Simulation summary

Crystal, Symmetry, Theory, Result, lab value
Ba6AuP3, "P21/m, monoclinic", r²SCAN+rVV10, "computed smallest direct band-gap energy Eg,dir 0.23 eV; computed SOC-corrected band gap 0.15 eV", -
lead titanium oxide, "Cc, monoclinic", r2SCAN, "computed smallest direct band-gap energy Eg,dir 3.05 eV; computed SOC-corrected band gap 2.86 eV", -
AuV3O9, "C2/c, monoclinic", HSE06, "computed smallest direct band-gap energy Eg,dir 2.99 eV; computed SOC-corrected band gap 2.83 eV; computed SOC-corrected minimum direct gap 2.89 eV", -
K2Li2CeO4, C2/m, HSE06, "computed smallest direct band-gap energy Eg,dir 4.34 eV; computed SOC-corrected band gap 4.22 eV", -
AgHg2PaBr6, "P-3m1, trigonal", r²SCAN+rVV10, "computed smallest direct band-gap energy Eg,dir 1.06 eV; computed SOC-corrected band gap 0.92 eV", -
Sr5Zr3F22, "P21212, orthorhombic", HSE06, "computed smallest direct band-gap energy Eg,dir 7.83 eV; computed SOC-corrected band gap 7.83 eV", -
defect chalcopyrite manganese gallium selenide, -, GW (G₀W₀@r²SCAN), "computed smallest direct band-gap energy Eg,dir 3.05 eV; computed SOC-corrected band gap 2.97 eV; quasiparticle weight at the valence band maximum 0.75; Z_CBM 0.77", "band gap 2.67 eV (defective chalcopyrite, single crystal, 0 K, temperature-dependent optical absorption)"
PaTeI2, Cm, HSE06, "computed smallest direct band-gap energy Eg,dir 0.53 eV", -
Na2InVF6, "P1, triclinic", HSE06, "computed smallest direct band-gap energy Eg,dir 3.32 eV", -
Sr2AlS8O28, P21/c, HSE06, "computed smallest direct band-gap energy Eg,dir 0.17 eV", -
Rb2MgSnS4, "I-4, tetragonal", HSE06, "computed smallest direct band-gap energy Eg,dir 3.58 eV; computed SOC-corrected band gap 3.58 eV; computed SOC-corrected minimum direct gap 3.58 eV", -
CaYCuTeSe2, Cmcm, HSE06, "computed smallest direct band-gap energy Eg,dir 1.47 eV; computed SOC-corrected band gap 1.36 eV; computed SOC-corrected minimum direct gap 1.38 eV", -